According to HSE06, zinc-blende ZnSe (F-43m) has a highest Γ phonon frequency (with NAC) of 250 1/cm and a LO phonon frequency at Γ of 250 1/cm. In experiments on it, the zone-centre LO phonon is 250 cm⁻¹ (zincblende, 298 K).
At the r2SCAN level, Cr2SiO4 (Fddd) shows a formation energy of -2.3 eV atom⁻¹.
At the PBE0 level, CuCdSe2O6 (P21/c) shows a volume per atom of 15 Å³/atom. In experiments on it, the volume is 14.13 Å³/atom (293 K, diffraction).
At the OFR2 level, CaCl2-type CaBr2 shows a volume per atom of 32 Å³/atom. Experimentally, CaBr2 (Pnnm) has a volume of 32.74 Å³/atom (diffraction).
According to PBE+D3, triclinic WCuO4 (P-1) has a spin magnetic moment μ_S on the copper atom of 0.57 μ_B. When it is measured, the ordered moment is 0.67 μB (for Cu).
According to r²SCAN+D4, full-Heusler SnTiPd2 has a formation energy of -0.6 eV atom⁻¹.
At the optB86b-vdW level, perovskite ZnKF3 shows a bulk elastic modulus of 78 GPa. In the lab, it shows a bulk modulus of 80 GPa (adiabatic).
At the PBE+U level, CoNb2O6 (Pbcn) shows a volume per atom of 12 Å³/atom. When it is measured, the volume is 11.32 Å³/atom (diffraction).
According to vdW-DF3-opt2, TlBiS2 (R-3m) has a formation energy of -0.5 eV atom⁻¹.
According to RPBE, Zn2Ca (Imma) has a bulk elastic modulus of 38 GPa.
According to SCAN, InZr2C MAX phase has a formation energy of -0.9 eV atom⁻¹.
According to MS2, CuSe3Br (Pmna) has a formation energy of -0.1 eV atom⁻¹.
According to BEEF-vdW, B4C (Cm) has a theoretical E_g of 3.0 eV. Experimentally, B4C (R-3m) has a band gap of 2.09 eV (optical measurements).
At the PBE+D3 level, hemimorphite (Zn4Si2O7(OH)2·H2O) shows a volume per atom of 12 Å³/atom. As measured, it has a volume of 11.48 Å³/atom (diffraction).
According to r2SCAN, pyrochlore Ti2Yb2O7 has a net spin moment of 0.2 μB/atom.
According to OFR2, Ti2CS (P63/mmc) has a formation energy of -1.4 eV atom⁻¹.
According to PBEsol-1/2, zero-dimensional perovskite PbCs4Br6 (R-3c) (lattice parameters and atomic positions from r2SCAN+rVV10) has a theoretical E_g of 5.3 eV. As measured, it has an optical gap of 3.6 eV (powder, 295 K, diffuse reflectance).
At the HSE06+D3 level, LaFe4Sb12 (Im-3) shows a lattice parameter a of 9.032 Å. In experiments on it, a = 9.139 Å.
At the HSE06 level, RTA (RbTiO5As) shows a theoretical E_g of 5.0 eV.
According to PBE+D3, TbRbSe2 (R-3m) has a lattice parameter a of 4.195 Å and a c of 23.687 Å. Measurements on TbRbSe2 (R-3m) find a = 4.22, c = 23.631 Å (153 K, diffraction).
At the vdW-DF3-opt2 level, Nb2AlC MAX phase (P63/mmc) (remark: without LO-TO splitting) shows a top zone-centre optical mode of 641 1/cm.
At the HSE06 level, Th2S3 (Pnma) shows a volume per atom of 23 Å³/atom. In the lab, it shows a volume of 23.61 Å³/atom (diffraction).
At the BLYP level, rutile SnO2 (P42/mnm) shows a modulus of elasticity in shear (isotropic) of 81.6 GPa, an E (polycrystalline average) of 208 GPa, an isotropic Poisson's ratio of 0.276, a stiffness matrix element C11 of 194 GPa, a stiffness matrix element C12 of 122 GPa and a stiffness matrix element C13 of 113 GPa. As measured, SnO2 (P42/mnm) has a shear modulus of 101.8 GPa (rutile), a Young's modulus of 236 GPa (298 K), a Poisson's ratio of 0.291 (polycrystal, 293 K), a C11 of 261.7 GPa (single crystal), a C12 of 177.2 GPa (single crystal) and a C13 of 156 GPa (single crystal, ultrasonic pulse superposition).
According to rev-vdW-DF2, AuSe (C2/m) has a lattice parameter a of 8.118 Å, a b lattice parameter of 3.747 Å, a c of 6.444 Å and a unit-cell angle β of 107.49 deg. In the lab, AuSe (C2/m) shows a = 8.363 Å (powder X-ray diffraction, on the paper's own axes).
According to PBE0, cubic W2ZrO8 (P213) has a theoretical E_g of 6.0 eV. As measured, it has a band gap of 4.0 eV (powder).
According to HSE06, BiTl2P2S7 (C2/c) has a lattice parameter a of 23.473 Å, a b lattice parameter of 6.792 Å, a c of 19.256 Å and a unit-cell angle β of 120.05 deg.
According to SCAN, hexagonal close-packed Mg has a bulk elastic modulus of 39 GPa. In the lab, Mg (P63/mmc) shows a bulk modulus of 34.6 GPa (hexagonal, single crystal, from elastic constants).
According to BEEF-vdW, with its ensemble's spread, AlB2-type ZrB2 has a formation energy of -1.0 eV atom⁻¹. As measured, it has a formation enthalpy of -78 kcal/mol (hexagonal).
At the r²SCAN+U level, spinel Cr2CdO4 (Fd-3m) shows a formation energy of -2.1 eV atom⁻¹.
At the MS2 level, Sn2Rh (I4/mcm) shows a volume per atom of 20 Å³/atom. In the lab, Sn2Rh (I4/mcm) shows a volume of 19.37 Å³/atom (diffraction).
At the LAK level, huntite-type GdFe3B4O12 shows a formation energy of -2.5 eV atom⁻¹.
According to PBE, Pt has a stiffness matrix element C33 of 306 GPa, a stiffness matrix element C44 of 57.9 GPa and a stiffness matrix element C66 of 57.9 GPa. When it is measured, the C44 is 76.5 GPa (single crystal, 300 K).